According to r2SCANh, orthorhombic BeZnSe2 in Pmc2_1, #26 has a volume of 19.8 Å³/atom.
At the r2SCAN+rVV10 level, rhombohedral VPtMn2O6 in R3, #146 shows a volume of 10.7 Å³/atom.
At the r2SCAN+U level, tetragonal W2VO6 in P4_2/mnm, #136 shows a volume of 11.2 Å³/atom.
At the r²SCAN level, orthorhombic CuMgSi in Pnma, #62 shows a volume of 15.1 Å³/atom.
At the PBE level, monoclinic Ta2HgO6 in P2_1/c, #14 shows a volume of 13.1 Å³/atom.
According to r²SCAN, U4CrSi3 in I4/mcm has a volume of 19.7 Å³/atom.
At the r²SCAN level, MnCoSi4 in P4/mmm shows a volume of 12.6 Å³/atom.
At the PBE level, Ba3FeTe4Br in I4/mcm shows a volume of 36.0 Å³/atom.
According to r²SCAN, trigonal Ga2Co2Ge in P-3m1, #164 has a volume of 13.3 Å³/atom.
At the r2SCAN+rVV10 level, triclinic LiOH·2H2O in P1, #1 shows a volume of 7.0 Å³/atom.
According to r²SCAN, tetragonal PrKTe4 in P4/nbm, #125 has a volume of 36.0 Å³/atom. Experiment gives it a volume of 34.89 Å³/atom (diffraction).
At the r2SCAN+rVV10 level, CuHgO2 in P21/c shows a volume of 12.7 Å³/atom.
According to PBE, tetragonal OsTiY in P4/nmm, #129 has a volume of 20.9 Å³/atom.
At the r²SCAN level, rhombohedral AlGaO3 in R-3, #148 shows a volume of 9.1 Å³/atom.
At the r2SCAN+rVV10 level, tetragonal CuMnP in P4_2/mmc, #131 shows a volume of 14.3 Å³/atom.
At the r2SCAN+rVV10 level, monoclinic KHSO4 in P2_1/c, #14 shows a volume of 13.0 Å³/atom. When KHSO4 (Pbca) is measured, the volume is 13.95 Å³/atom (diffraction).
At the r2SCAN+D4 level, CdMoTeO6 in P-421m shows a volume of 14.0 Å³/atom. When CdMoTeO6 (P-421m) is measured, the volume is 14.07 Å³/atom (293 K, diffraction).
At the PBE level, trigonal SnAl4Ni4Ge in P3m1, #156 shows a volume of 14.6 Å³/atom.
At the r2SCANh level, monoclinic Be3Zn2Se5 in C2, #5 shows a volume of 19.2 Å³/atom.
At the r2SCAN+U level, Fe2V4O13 in P21/c shows a volume of 14.8 Å³/atom. In the lab, Fe2V4O13 (P21/c) shows a volume of 14.63 Å³/atom (153 K, diffraction).
At the r²SCAN level, rhombohedral RhKTe2 in R-3m, #166 shows a volume of 28.1 Å³/atom.
At the PBE level, hexagonal Mo2HfB6 in P6/mmm, #191 shows a volume of 9.2 Å³/atom.
At the r²SCAN level, tetragonal Sn2Pd2Sr in I4/mmm, #139 shows a volume of 23.9 Å³/atom.
At the r2SCAN+U level, tetragonal MnGdO4 in I4_1/amd, #141 shows a volume of 13.5 Å³/atom.
According to r²SCAN, orthorhombic Ta3Ba2RbO10 in Amm2, #38 has a volume of 14.5 Å³/atom.
At the r2SCAN+U level, hexagonal MnCa2SF4 in P6_3/mmc, #194 shows a volume of 15.6 Å³/atom.
At the r2SCAN+U level, monoclinic NiCs2O3 in C2/m, #12 shows a volume of 22.6 Å³/atom.
At the PBE level, tetragonal CrAu2O4 in I4_1/amd, #141 shows a volume of 17.8 Å³/atom.
At the r²SCAN level, tetragonal CuMnBaAs2 in P4/nmm, #129 shows a volume of 22.2 Å³/atom.
According to PBE, orthorhombic PdMg3 in Pnma, #62 has a volume of 20.3 Å³/atom. As measured, PdMg3 (P63cm) has a volume of 19.39 Å³/atom (293 K, diffraction).
According to r2SCAN+U, orthorhombic Cr2LiO4 in Imma, #74 has a volume of 9.6 Å³/atom.
At the r²SCAN level, Mn6GaSn in P-6m2 shows a volume of 15.6 Å³/atom.